Computed values

PBEsol predicts that Al5In2P7 (R3m, #160) has a density of 3.165 g/cm³, a mean distance to the nearest neighbour of 2.385 Å, a lattice constant a of 3.948 Å, a lattice constant c of 67.78 Å and a mean distance from the Al site to its 4 nearest neighbours of 2.390 Å.

In experiments on PbSe (Fm-3m), the volume is 28.67 Å³/atom (298 K, diffraction). PBEsol predicts that zinc-blende lead selenide has a volume of 38.9 Å³ per atom.

Experimentally, SrHfO3 (perovskite) has a density of 7.74 g/cm³ (from unit-cell volume). PBE predicts that tetragonal SrHfO3 (I4/mcm) has a lattice constant a of 5.779 Å, a lattice constant c of 8.325 Å, a density of 7.504 g/cm³, a mean distance to the nearest neighbour of 2.194 Å, a shortest distance from O to its first shell of neighbours of 2.081 Å and a longest distance from O to its first shell of neighbours of 2.087 Å.

PBE gives a 2D sheet of As2Ge3P4Si3 (+4% biaxial strain in its plane) a theoretical band gap of 1.44 eV.

PBE gives AuInSb2 (C2/m, #12) a density of 9.046 g/cm³, a mean distance to the nearest neighbour of 2.862 Å, a lattice constant a of 6.683 Å, a lattice constant b of 5.367 Å, a lattice constant c of 6.451 Å and a β of the conventional cell of 118.2 °.

PBE gives GeN8Si2Sn3 (Pm, #6) (remark: doubtful) a hole mass (harmonic mean over directions) of 2.449 m_e.

PBE gives CrIP (P-6m2, #187) a density of states within about 0.2 eV of the Fermi level of 0.647 states/eV per atom, a spin polarisation near the Fermi level of 56.71 % and a largest spin moment on one atom of 3.374 μB.

Experiment gives HfO2 (P21/c) a volume of 11.53 Å³/atom (diffraction). PBE predicts that HfO2 (Pca21) has a volume of 11.2 Å³ per atom.

WC gives Al2RhTi (I4/mmm, #139) (on the lattice of TiCoAl2) a net moment of 0.32 μB per atom.

PET-OMAD-S (machine-learned potential) gives InGaPAs (Cm) (+0.75% uniaxial strain along [010]) an energy relative to the unstrained cell of 0.349 meV/atom and a uniaxial stress, positive in tension of 0.631 GPa.

Experiment gives unstrained TiN (Fm-3m) a bulk modulus of 270 GPa (polycrystal, 298 K). rSCAN gives titanium nitride (Fm-3m, #225) (on the lattice of HfN) a bulk modulus of 114 GPa.

PBE predicts that a sheet of HfZrN2Br2 (+6% uniaxial strain in its plane, at right angles to a shortest lattice vector, other dimensions held) (remark: doubtful) has an electron affinity of 4.45 eV.

PBE gives Zr3Ge3N8 (R-3m) a hole mass (harmonic mean over directions) of 0.689 m_e.

PBE0@PBE predicts that HfO6SnSr2 (P4/mmm, #123) has a theoretical band gap of 5.17 eV.

PBEsol predicts that GaInNSb (R3m, #160) has a density of 6.202 g/cm³, a mean distance to the nearest neighbour of 2.182 Å, a lattice constant a of 3.880 Å, a lattice constant c of 19.74 Å and a mean distance from the N site to its 4 nearest neighbours of 2.211 Å.

PBE gives CeOSe (F-43m, #216) a density of 6.161 g/cm³, a mean distance to the nearest neighbour of 2.740 Å, a lattice constant a of 6.328 Å and a mean distance from the Se site to its 4 nearest neighbours of 2.740 Å.

GFN1-xTB (tight binding) gives HfN4Si2 (Imma, #74) (remark: doubtful) a mean electron mass of 1.22 electron masses.

LDA predicts that ordered MoS0.5Se1.5 (P3m1, #156) has an energy of formation of -0.82 eV per atom.

PBE predicts that ordered Ge0.25Si0.75 (P-4m2, #115) (+1.5% biaxial strain in the (100) plane) has an energy relative to the unstrained cell of 5.476 meV/atom and a mean in-plane stress, positive in tension of 2.710 GPa.

PBE gives HfO6PbTi2 (R32, #155) a density of 7.924 g/cm³, a mean distance to the nearest neighbour of 2.037 Å, a lattice constant a of 5.632 Å, a lattice constant c of 13.22 Å and a mean distance from the Pb site to its 3 nearest neighbours of 2.443 Å.

PBE predicts that W6ZnSiTe6 (P-6) (on the lattice of W6ZnSiSe6) has a mean distance to the nearest neighbour of 2.769 Å and a mean distance from the Te site to its 6 nearest neighbours of 2.880 Å.

PBE gives AuBNi (Pmn21, #31) a volume of 12.3 Å³ per atom.

When unstrained TiO2 (P42/mnm) is measured, the volume is 10.40 Å³/atom (diffraction). GFN1-xTB (tight binding) predicts that rutile titanium dioxide (-3% biaxial strain in the (001) plane) has a volume of 8.9 Å³ per atom.

GLLB-SC gives Br2HNaZn (Pmmm, #47) (at 15 GPa) a theoretical smallest direct gap of 3.282 eV.

PBEsol gives Co2MnPb2Ru (P-3m1, #164) (+1.5% uniaxial strain along [1-100], other dimensions held) a density of states within about 0.2 eV of the Fermi level of 0.593 states/eV per atom, a spin polarisation near the Fermi level of 18.54 % and a largest spin moment on one atom of 3.526 μB.

LDA gives Fe4Ni (Fmmm, #69) (-1.5% biaxial strain in the (001) plane) a volume of 10.2 Å³ per atom.

PET-OMat-S (machine-learned potential) gives CoFeNi2 (Pmm2, #25) (remark: without LO-TO splitting) a top optical phonon of 277 cm⁻¹.

PBEsol gives a 2D sheet of tantalum diselenide (-0.75% uniaxial strain along a shortest lattice vector) (remark: without LO-TO splitting) a top optical phonon of 261 cm⁻¹.

Experiment gives unstrained AgCuS (Cmcm) a volume of 18.00 Å³/atom (diffraction). LDA predicts that silver copper sulfide (Cmcm, #63) (-1.2% biaxial strain in the (010) plane) (remark: doubtful: it relaxed to a cell whose proportions differ from the given one's by over 8%) has a volume of 16.1 Å³ per atom.

PBEsol predicts that a 2D sheet of S7SeSn2Ti2 has a density of states within about 0.2 eV of the Fermi level of 0.160 states/eV per atom.

Measurements on Cu2MnSnS4 (I-42m) find a saturation moment per atom of 0.5875 μB (in a saturating field, 1.4 K, vibrating-sample magnetometry). vdW-DF-cx predicts that stannite-type copper manganese tin sulfide has a net moment of 0.60 μB per atom.

PBEsol predicts that CHf4N4Ti (R3m, #160) (-4.5% biaxial strain in the (0001) plane) has a strain normal to the (0001) plane of 3.627 %.